Calculated properties

We ran GGA-PBEsol on Li2PbSrH6 (P4/mmm) (with the lattice vectors of Li2BaSrH6) (remark: doubtful: the gap is so narrow that the bands may be crossed or inverted) and found that its theoretical E_gap is 0.13 eV.

When GaAlAsSb (Pmm2) is calculated with GGA-PBEsol, the ΔHf is -0.21 eV per atom.

We ran r²SCAN on In5Al2GaS8 (C2) and found that its mean distance between the S site and its first-shell neighbors is 2.479 Å.

We ran SevenNet-0 (machine-learned potential) on Ni5Cu3In4 (P3m1) (+2% uniaxial deformation along [0001], cell otherwise fixed) and found that its energy difference ΔE with respect to the unstrained lattice is 2.787 meV atom⁻¹ and its uniaxial stress (tension positive) is 3.009 GPa.

Experiment gives unstrained BN (h-BN, P63/mmc) a band gap of 5.9 eV (approximate). When h-BN (P63/mmc) (-1% (0001) biaxial strain) is calculated with GW (G0W0@PBE), the theoretical E_gap is 5.23 eV.

Experimentally, CsHgCl3 (Pm-3m) has a volume of 32.20 Å³/atom (diffraction). When cubic perovskite CsHgCl3 is calculated with PBE+D3(BJ), the cell volume per atom is 30.3 Å³/atom.

We ran GGA-PBE on MnSiO4 (Cmmm) (+1% biaxial strain in the (001) plane) and found that its largest atomic spin magnetic moment is 2.556 μB, its energy difference ΔE with respect to the unstrained lattice is 2.077 meV atom⁻¹ and its half-trace of the in-plane stress tensor (compression negative) is 4.200 GPa.

When BaSnHf2O6 (Amm2) is calculated with GGA-PBEsol (remark: doubtful), the me* is 1.16 m_e.

We ran r²SCAN on WMo (R-3m) (pressure: 6 GPa) and found that its theoretical E_gap is 0.00 eV.

We ran r²SCAN on Sb8Se3Te (P3m1) and found that its cell volume per atom is 29.8 Å³/atom.

When PbSnO2 (P4mm) (+1% axial strain in the [001] direction) is calculated with PBE+D3, the me* is 0.29 m_e.

When Bi2Sb2SeTe5 (Cm) (+4.5% uniaxial strain along [010]) is calculated with PBE+D3(BJ), the energy difference ΔE with respect to the unstrained lattice is 9.358 meV atom⁻¹ and the uniaxial stress (tension positive) is 2.067 GPa.

When Hf2W (Cmmm) (+1.2% axial strain in the [010] direction) is calculated with GGA-PBEsol, the longest W–X distance (X = first-shell neighbor) is 2.639 Å and the avg. transverse strain εT is -0.332 %.

When ScAlO3 (R32) is calculated with HSE, the theoretical minimum vertical band gap is 6.301 eV.

We ran rev-vdW-DF2 on WMo3O12 (Pm) (biaxially strained by +4.5% in the (001) plane, cell otherwise fixed) and found that its me* is 1.63 m_e.

Experiment gives MgAl2C2 (P-3m1) a = 3.377 Å. When T2-MgAl2C2 is calculated with GGA-PBEsol, the cell length a is 3.375 Å, the c-axis length is 5.772 Å, the crystallographic density Dx is 2.983 g/cc, the average nearest-neighbour interatomic distance is 2.101 Å, the d_min(C–first shell) is 2.003 Å and the longest C–X distance (X = first-shell neighbor) is 2.199 Å.

We ran HSE on ScInGa2O6 (R3) (-3.6% axial strain in the [1-100] direction) and found that its theoretical E_gap is 4.54 eV.

We ran LDA on SnPbSi14 (P-42m) (on the lattice of SnGeSi14) and found that its average nearest-neighbour interatomic distance is 2.354 Å and its average distance from the Pb site to its 4 nearest neighbors is 2.525 Å.

When Ti2PtNiSi4 (Pm) (+0.5% biaxial strain in the (001) plane) is calculated with LDA, the cell length a is 5.330 Å, the lattice constant b is 3.637 Å, the c-axis length is 5.874 Å, the crystallographic density Dx is 6.736 g/cc, the average nearest-neighbour interatomic distance is 2.378 Å and the d_min(Ni–first shell) is 2.261 Å.

When Ta5TiC6 (Cmmm) (-1.5% uniaxial strain along [100]) is calculated with GGA-PBEsol, the theoretical E_gap is 0.00 eV.

We ran CHGNet 0.3.0 (machine-learned potential) on MgCdZnO3 (P3m1) (+0.75% uniaxial strain along [1-100]) and found that its energy difference ΔE with respect to the unstrained lattice is 0.026 meV atom⁻¹ and its uniaxial stress (tension positive) is 0.357 GPa.

We ran SevenNet-0 (machine-learned potential) on Ga2AlAs3 (Imm2) and found that its cell volume per atom is 23.7 Å³/atom.

When Cs2O6IBr (Cm) is calculated with SevenNet-0 (machine-learned potential), the bulk modulus B is 15 GPa.

We ran PET-OMat-S (machine-learned potential) on W5Mo2N7 (P-6m2) and found that its Voigt–Reuss–Hill shear modulus is 133.3 GPa, its E_VRH is 355.4 GPa, its elastic stiffness constant C11 is 588.7 GPa, its elastic stiffness constant C12 is 211.5 GPa, its elastic stiffness constant C13 is 257.7 GPa and its elastic stiffness constant C33 is 560.3 GPa.